formula; space group; system; theory; volume per atom [Å³ per atom]; measured
V3Se4; C2/m; -1% biaxial strain in the (001) plane; PBEsol; 16.9; unstrained V3Se4 (C2/m): volume = 18.24 Å³/atom (diffraction)